First-principles data

Task: estimate the r2SCAN+D3(BJ) result for 1T-NbS2 (+2.4% [1-100] uniaxial strain).
Answer: lattice constant a 3.421 Å, cell length c 5.842 Å, crystal density 4.470 g/cm³, ⟨dNN⟩ 2.473 Å, shortest bond length from S to its first coordination sphere 2.473 Å and maximum distance from S to its first-shell neighbors 2.484 Å
In the lab, NbS2 (P-3m1) shows a = 3.42, c = 5.938 Å (film, 293 K, synchrotron powder XRD). In the lab, unstrained NbS2 (phase not stated) shows a density of 4.4 g/cm³.

Q: What does r2SCAN+D3(BJ) give for trigonal Pt2TiS2Se4 (P-3m1) (-1% equibiaxial strain in (0001))?
A: The lattice constant a is 3.593 Å, the cell length c is 16.73 Å, the crystal density is 7.260 g/cm³, the ⟨dNN⟩ is 2.479 Å, the shortest bond length from Pt to its first coordination sphere is 2.485 Å and the maximum distance from Pt to its first-shell neighbors is 2.489 Å.

Task: estimate the HSE06 result for rhombohedral CdS (R3m) (at p = 6 GPa).
Answer: lattice constant a 4.052 Å, cell length c 29.68 Å, crystal density 5.117 g/cm³, ⟨dNN⟩ 2.478 Å, shortest bond length from S to its first coordination sphere 2.477 Å and maximum distance from S to its first-shell neighbors 2.481 Å
As measured, CdS (greenockite, P63mc) at ambient pressure has a density of 4.9 g/cm³ (298 K, specific gravity).

Q: What does r2SCAN+D3(BJ) give for triclinic CH8N4O4S (P-1)?
A: The lattice constant a is 5.933 Å, the unit-cell edge length b is 7.327 Å, the cell length c is 7.668 Å, the crystal density is 1.854 g/cm³, the ⟨dNN⟩ is 1.172 Å and the shortest bond length from H to its first coordination sphere is 1.011 Å.